Calculated properties

Ga vacancy in ScGa7N8 (Cm) (site 4b at 0.34 0.25 0.17) was studied in r2SCAN with HSE06 band edges (remark: further charges may be stable), where its transition level above valence band (-2/-3) equals 2.44 eV and its transition level below conduction band (-2/-3) equals 0.94 eV. Within r2SCAN+rVV10 with HSE06 band edges, an aluminum interstitial (Alᵢ) in 2H-molybdenum disulfide (P6₃/mmc, no. 194) (in the growth limit that most favours this defect) (remark: further charges may be stable) is found to have a formation energy with Fermi level at valence band top (charge +3) of 1.24 eV, a formation energy with Fermi level at valence band top (charge +2) of 1.38 eV, a formation energy with Fermi level at valence band top (charge +1) of 1.83 eV and a formation energy with Fermi level at valence band top (charge 0) of 3.21 eV. Within DFT-r2SCAN, a zircon-type tantalum borate(101) slab (BO-terminated, with O beneath) is found to have a surface energy of 1.01 J/m2. Within DFT-HSE06, a fluorine interstitial adjacent to a tin dopant on a germanium site (Fᵢ–Sn_Ge) in zinc-blende Si₀.₅Ge₀.₅ (F4̄3m, no. 216) (ordered alloy structure) is found to have a net spin moment (charge +1) of 0 μB and a net spin moment (charge -1) of 0 μB. Within DFT-r2SCAN, a random alloy of In0.75Lu1.25O3 (Ia-3) is found to have a mean nearest neighbour distances (In–O) of 2.20 Å and a mean nearest neighbour distances (Lu–O) of 2.23 Å. Zn on Ga's site next to a vacancy of Ga in zinc-blende GaAs (F-43m) was studied in DFT-r2SCAN (remark: Zn_Ga–v_Ga can rearrange into a lower defect), where its lowest energy found relative to the nearest pair (charge -4, 5.67 Å apart) equals -0.25 eV. Within DFT-r2SCAN, Co and Ge on each other's sites in Y3Co2Ge3 (Cmcm) (charge: 0) is found to have an energy to exchange two nearby atoms of 1.63 eV. Within DFT-HSE06, an aluminum dopant on a beryllium site (Al_Be) in orthorhombic Zn₂BeO₃ (Imm2, no. 44) is found to have a transition level above valence band (+1/0) of 3.52 eV and a transition level below conduction band (+1/0) of 0.06 eV. Within DFT-HSE06, an arsenic-on-gallium antisite (As_Ga) in cubic ordered Ga₀.₂₅Al₀.₇₅As (P4̄3m, no. 215) is found to have a transition level above valence band (+2/+1) of 0.65 eV, a transition level below conduction band (+2/+1) of 1.25 eV, a transition level above valence band (+1/0) of 1.07 eV and a transition level below conduction band (+1/0) of 0.83 eV. Measurements on NiTe2 (P-3m1) find a work function of 4.5 eV (single crystal, (0001) face, 300 K, low-energy cutoff in two-photon photoemission). a cubic nickel ditelluride(110) slab (Pa3̄, no. 205) (Te-terminated, with NiTe beneath) was studied in DFT-r2SCAN, where its work function equals 4.72 eV. an orthorhombic ordered CaSe₀.₈S₀.₂(001) slab (Immm, no. 71) (terminated by a half-occupied layer of CaSe, with CaSe, CaSe and CaSe beneath, from the bulk band edges) was studied in r2SCAN+rVV10, where its electron affinity equals 2.58 eV. Within DFT-HSE06, a fluorine dopant on an oxygen site (F_O) in orthorhombic yttrium scandate (Ibca, no. 73) (16f site at (0.11, 0.15, 0.87)) is found to have an emission width at 300 K (hole capture at charge 0) of 0.69 eV.